{"formula": "LuSH", "sg": "No. 187", "case": "same cell size and shape as YSH", "xc": "HSE06 hybrid DFT", "calculated energy band gap [eV]": 2.32}
{"formula": "TiGaB", "sg": "No. 187", "case": "-1% biaxial strain parallel to (0001)", "xc": "DFT-LDA", "volume per atom [Å^3/atom]": 11.5}
{"formula": "VB2", "sg": "P63/mmc", "xc": "r2SCAN meta-GGA", "volume per atom [Å^3/atom]": 8.3, "experiment": "VB2 (P6/mmm): volume 7.93 Å³/atom (295 K, diffraction)"}
{"formula": "AgLi2PS4", "sg": "No. 121", "xc": "HSE06 hybrid DFT", "calculated minimum direct band gap [eV]": 3.799}